GGA-PBEsol predicts that C substituting for B (C_B) in hexagonal B2Nb (25% C doping, +1.2% biaxial strain in the (0001) plane) has a lattice constant a of 3.133 Å, a lattice constant c of 3.262 Å, a mean distance from the doped site to its 3 nearest neighbours of 1.809 Å and a change in volume per atom of 0.235 %.

DFT-LDA gives a (0001)-oriented surface of beta-N4Si3 in P63/m (film 4.4 angstroms in thickness) (remark: doubtful: it includes the strain energy of another functional's geometry) a surface energy of 3.23 J/m². Experiment gives N4Si3 (phase not stated) a mean surface energy of 1.8 J/m² (clean powder).

HSE06@PBE predicts that a (010)-oriented surface of LiSbSe2 in Cm (film 5.7 angstroms in thickness) has a calculated smallest direct gap of 1.279 eV.

optB88-vdW predicts that BiBrI2Sb2 in P21 has a calculated gap between filled and empty levels of 0.000 eV.

GGA-PBEsol predicts that a (010)-oriented surface of HfNTi in Pmn21 (film 10.3 angstroms in thickness) has a surface energy of 3.02 J/m².

LAK gives an atomically thin sheet of ordered MoS1.5Se0.5 in P21/m (layer count 1) (remark: doubtful) an ionization energy of 5.72 eV.

HSE06 hybrid DFT gives NbO4V in Cmmm a largest spin moment on one atom of 1.474 μB.

HSE06@PBE gives a (001)-oriented surface of alpha-cristobalite O2Si (film 12.0 angstroms in thickness) a calculated smallest direct gap of 5.802 eV. Experimentally, bulk O2Si (P42/mnm) has an optical gap of 8.75 eV (single crystal, 290 K, optical absorption threshold).

PET-OMat-S (machine-learned potential) predicts that RbC8 in P6/mmm has a formation energy of -0.15 eV per atom. Measurements on RbC8 (Fddd) find a formation enthalpy of -11.6 kcal/mol (298 K).

DFT-LDA predicts that Zn substituting for In in alpha′-Ag3In in Pm-3m (1 in 8) has a density of states within about 0.4 eV of the Fermi level of 0.301 states/eV per atom.

r2SCAN meta-GGA predicts that GaAl2AsSb2 in P3m1 (remark: doubtful: it includes the strain energy of another functional's geometry) has a formation energy of -0.33 eV per atom.

PBEsol+D3(BJ) gives P substituting for As (P_As) in lautite (AsCuS) (12.5% P doping) a density of states within about 0.4 eV of the Fermi level of 0.100 states/eV per atom.

r2SCAN meta-GGA gives a neutral Ca-on-La antisite defect (Ca_La) in CaCd2La in Fm-3m (32-atom supercell, elemental reference states) a formation energy of 0.29 eV.

GGA-PBEsol predicts that a slab cut parallel to the (111) plane of Mo (~13 Å thick) has a density of states within about 0.2 eV of the Fermi level of 0.837 states/eV per atom.

DFT-LDA gives a (010)-oriented surface of CaS3Zr in Pnma (film 3.7 angstroms in thickness) a calculated smallest direct gap of 2.088 eV.

GGA-PBE gives the (11-20) surface of GaAlNAs in P3m1 (7.2 Å film) an electron affinity of 4.53 eV.

GGA-PBEsol gives a neutral vacancy on the Sn sublattice (V_Sn) in rutile O2Sn in P42/mnm (Sn-rich case, periodic cell with 24 atoms) a formation energy of 12.43 eV.

HSE06@PBE predicts that zinc-blende GaP in F-43m has a calculated band gap of 2.26 eV. In the lab, it shows a band gap of 2.2 eV (surface-barrier photoresponse).

GGA-PBE predicts that Ge substituting for Si (Ge_Si) (site 4 of 4) in ordered Sn0.2Si0.8C in R3m (substitution level 1/16) has a substitution energy of 1.21 eV.

HSE06@PBE predicts that an atomically thin sheet of 3R-MoTe2 in R3m (layer count 1) has an electron affinity of 3.39 eV. Experiment gives MoTe2 (P63/mmc) an electron affinity of 4.14 eV (film, 5.6 nm, UPS valence edge combined with the Tauc gap).

r2SCAN meta-GGA gives the (100) surface of KMgBi in P4/nmm (4.9 Å film) a mean distance to the nearest neighbour of 3.052 Å, a distance between the film's outermost nuclei of 3.062 Å and a shortest distance between two atoms of 2.850 Å.

r2SCAN+D3(BJ) predicts that the (010) surface of Cd4SeTe3 in Cm (11.5 Å film) has a calculated smallest direct gap of 1.696 eV.

PBE+D3(BJ) gives an atomically thin sheet of Se4SnTi in P21/m (layer count 1) a calculated band gap of 0.21 eV.

GGA-PBEsol predicts that a (110)-oriented surface of AlCuMn2 in Pmmm (film 8.6 angstroms in thickness) has a work function of 4.65 eV.